Simulation summary

At the r²SCAN+U level, V(OH)$_{2}$ [P$\bar{3}$m1, #164] shows a modulus of elasticity in shear of 34 GPa and an E-modulus of 85 GPa.
At the optB86b-vdW level, thallium gold selenide (TlAuSe) [Pnma, #62] shows a total magnetic moment per atom of 0.0 μ_B/atom.
According to DFT (r2SCAN), barium magnesium tin selenide (BaMgSn$_{2}$Se$_{6}$) [C2/m, #12] has a density of 5.04 g/cm^3, a decomposition energy (negative if stable) of 113 meV/atom and an atomization energy per atom of 3.48 eV atom⁻¹.
At the SCAN level, strontium ruthenium niobium oxide (Sr$_{2}$RuNbO$_{6}$) [I4$_{1}$22, #98] shows a largest local moment of 0.60 Bohr magnetons, a volume magnetization μ$_{0M}$ of 0.09 T, a magnitude of the spin polarization at the Fermi level of 100 % and a magnetic energy difference ΔE = E$_{other}$ − E$_{FM}$ (lowest-energy other order) of 5 meV per magnetic atom.
At the r²SCAN+U level, cobalt gallium fluoride (Co$_{2}$GaF$_{7}$) [P$\bar{1}$, #2] shows an average volume per atom of 11 Å³ per atom.
At the DFT (r2SCAN) level, a (310)-oriented intermetallic Mn$_{2}$CuAl$_{3}$ surface [C2/m, #12] shows a specific surface energy of 1.4 J/m².
According to DFT-PBEsol, ZrTa2N2 [R-3m] has a density of 12.67 g/cm^3, a decomposition energy (negative if stable) of 77 meV/atom and a density of states at the Fermi energy of 0.41 per eV per atom.
At the DFT (r2SCAN) level, intermetallic MnNiRhAl$_{2}$ [I4mm, #107] shows a density of 6.91 g/cm^3, a decomposition energy (negative if stable) of 70 meV/atom, an atomization energy per atom of 4.77 eV atom⁻¹ and a density of states at the Fermi energy of 0.46 per eV per atom.
According to DFT (r2SCAN), barium copper oxide (Ba$_{3}$Cu$_{2}$O$_{5}$) [Pmmn, #59] has a density of 6.13 g/cm^3, a decomposition energy (negative if stable) of 2 meV/atom and an atomization energy per atom of 4.87 eV atom⁻¹.
At the DFT (r2SCAN) level, a (001)-oriented LiAgSn$_{2}$F$_{10}$·2H$_{2}$O surface [P1, #1] shows a specific surface energy of 0.3 J/m².
At the r²SCAN+rVV10 level, yttrium bismuth sulfide (YBiS$_{3}$) [C2/m, #12] (NSP calculation) shows a density of 5.04 g/cm^3 and an atomization energy per atom of 4.44 eV atom⁻¹.
At the r²SCAN+rVV10 level, chromium copper arsenide (Cr$_{2}$CuAs$_{2}$) [P2$_{1}$/m, #11] (remark: the magnetic order is undecided) shows a total magnetic moment per atom of 0.1 μ_B/atom.
According to derived from DFT (r²SCAN), Rb2K3Ag4TbCu4F32 [P4, tetragonal] (start: r²SCAN) (remark: 4f levels left out) has a starting DFT (r2SCAN) gap for G0W0 of 1.85 eV.
According to r²SCAN+U, magnesium palladium vanadium oxide (MgPdV$_{2}$O$_{6}$) [P$\bar{1}$, #2] has a theoretical energy band gap of 0.9 eV.
According to HSE06+D3, In$_{2}$Ge$_{3}$Sb$_{2}$ [Pm, #6] has an average volume per atom of 29 Å³ per atom.
At the the RPA on the spins' coupling (on r²SCAN+U's orbitals) level, rubidium lithium manganese telluride (RbLiMnTe$_{2}$) [I$\bar{4}$m2, #119] shows an E$_{AFM}$ − E$_{FM}$ (RPA) of -42 meV per magnetic atom and a single-anion-mediated magnetic coupling from the RPA of -10.4 meV.
At the r²SCAN+U+rVV10 level, CoInF7 [P21] shows an average volume per atom of 12 Å³ per atom.
According to revTPSS, intermetallic CaIn$_{2}$ [P6$_{3}$/mmc, #194] has a formation energy from the elements of -0.5 eV atom⁻¹.
At the DFT (r2SCAN) level, rubidium auride [P6$_{3}$/mmc, #194] shows a density of 5.58 g/cm^3 and an atomization energy per atom of 2.31 eV atom⁻¹. In the lab, RbAu (CsCl type, Pm-3m) shows a density of 6.78 g/cm³.
According to DFT (r2SCAN), strontium indium zirconium nitride (SrIn$_{2}$ZrN$_{4}$) [R$\bar{3}$m, #166] has a density of 6.33 g/cm^3, a decomposition energy (negative if stable) of 185 meV/atom and an atomization energy per atom of 4.58 eV atom⁻¹.
According to optB86b-vdW, Ag3RuS8 [P21/c] has a density of 5.15 g/cm^3, a decomposition energy (negative if stable) of 22 meV/atom and a density of states at the Fermi energy of 0.36 per eV per atom.
According to r²SCAN+rVV10, SnSb$_{2}$Se$_{3}$S [P2$_{1}$/m, #11] has an average volume per atom of 27 Å³ per atom.
At the a test of r²SCAN+U's magnetic order (no splitting calculated) level, iron(II) oxide [I$\bar{4}$m2, #119] (remark: not an altermagnet) shows an average altermagnetic splitting ⟨ΔE⟩ from HSE06 of 0.000 eV.
At the r²SCAN+rVV10 level, a (013)-oriented AgCuFeAlTe$_{4}$ surface [Pmm2, #25] (remark: may be polar) shows a specific surface energy of 0.5 J/m².
At the DFT (r2SCAN) level, the (0001) surface of titanium molybdenum germanide (Ti$_{6}$Mo$_{2}$Ge) [R$\bar{3}$, #148] shows a specific surface energy of 1.9 J/m².
According to r²SCAN+rVV10, CaSnN2 [R-3m] has a total magnetic moment per atom of 0.0 μ_B/atom.
At the r²SCAN+U level, yttrium copper oxide (Y$_{2}$Cu$_{2}$O$_{5}$) [Pnma, #62] shows an average volume per atom of 14 Å³ per atom. Experiment gives it a volume of 13.77 Å³/atom (diffraction).
According to DFT-PBEsol, vanadium ruthenium arsenide (VRuAs) [P$\bar{6}$2m, #189] has an average volume per atom of 14 Å³ per atom.
At the r²SCAN+rVV10 level, V$_{2}$TeSe$_{3}$ [Pm, #6] shows a formation energy from the elements of -0.8 eV atom⁻¹.
At the DFT-PBEsol level, a (10$\bar{1}$1)-oriented intermetallic La$_{4}$Cu$_{3}$In$_{5}$ surface [P$\bar{6}$m2, #187] shows a specific surface energy of 0.9 J/m².
At the DFT (r2SCAN) level, Fe$_{2}$In$_{2}$Th$_{4}$AsPO$_{10}$ [P4mm, #99] shows an average volume per atom of 16 Å³ per atom.
According to hybrid DFT (HSE06), ThTe$_{2}$I$_{2}$ [P$\bar{1}$, #2] has a theoretical energy band gap of 2.0 eV.